Computed values

Within PBE+SOC, ordered InP₀.₅Sb₀.₅ in P3m1 is found to have an electronic density of states near the Fermi level (within about 0.2 eV) of 0.046 states/eV per atom.
Within AM05, Ba₃ZrTi₂O₉ in P4mm is found to have a calculated direct gap Eg,dir of 2.051 eV.
TaVN2 in P3m1 (at 3 GPa) was studied in CHGNet 0.3.0 (machine-learned potential), where its mean atomic volume equals 11.8 Å³/atom.
In the lab, ZrN (Fm-3m) shows a shear modulus of 157 GPa (cubic rocksalt), a Young's modulus of 510 GPa (fcc), a C11 of 471 GPa (rock salt), a C12 of 88 GPa (rock salt), a C44 of 138 GPa (295 K, neutron scattering) and a Poisson's ratio of 0.25. B1 zirconium(III) nitride was studied in PET-OMAD-S (machine-learned potential), where its G_VRH equals 134.1 GPa, its VRH-averaged elastic modulus E equals 339.1 GPa, its elastic stiffness c11 equals 530.4 GPa, its elastic stiffness c12 equals 94.75 GPa, its elastic stiffness c44 equals 95.86 GPa and its νH equals 0.265.
Within MACE-MPA-0+D3(BJ) (machine-learned potential), ordered In₀.₃₇₅Ga₀.₆₂₅Te₀.₁₂₅Se₀.₈₇₅ in Cm ((100) biaxial strain, ε = +0.8%) is found to have an E_strain of 1.021 meV atom⁻¹ and an average in-plane stress (tensile positive) of 0.735 GPa.
Within PBE0@PBE, ordered Ge₀.₂₅Si₀.₇₅O₂ in C2/m ((100) biaxial strain, ε = -1.5%) is found to have a calculated direct gap Eg,dir of 6.649 eV.
Ga₅AlP₆ in Cm ((001) biaxial strain, ε = +4.5%) was studied in GFN1-xTB (tight binding), where its E_strain equals 32.18 meV atom⁻¹ and its average in-plane stress (tensile positive) equals 4.842 GPa.
InGa5P3As3 in Pm (-1.5% uniaxial strain along [100]) was studied in PBEsol, where its unit cell dimension a equals 6.782 Å, its lattice parameter b equals 3.995 Å, its cell length c equals 9.762 Å, its theoretical density equals 4.905 g cm⁻³, its mean NN distance equals 2.385 Å and its shortest Ga–neighbor distance in the first coordination shell equals 2.317 Å.
PtNi3Ge4 in Pm was studied in PW91, where its electronic density of states near the Fermi level (within about 0.2 eV) equals 0.330 states/eV per atom.
ordered RuGe₀.₅Si₀.₅ in P4/mmm ((110) biaxial strain, ε = +1%) was studied in PBEsol, where its electronic density of states near the Fermi level (within about 0.2 eV) equals 0.171 states/eV per atom, its E_strain equals 2.911 meV atom⁻¹ and its average in-plane stress (tensile positive) equals 3.535 GPa.
Within MACE-MPA-0 (machine-learned potential), Ga3Al3N5As in Cm (-1% biaxial strain in the (001) plane) is found to have a mean atomic volume of 12.6 Å³/atom.
Al2SeS in P-6m2 was studied in HSE06@PBE, where its calculated energy band gap equals 1.99 eV.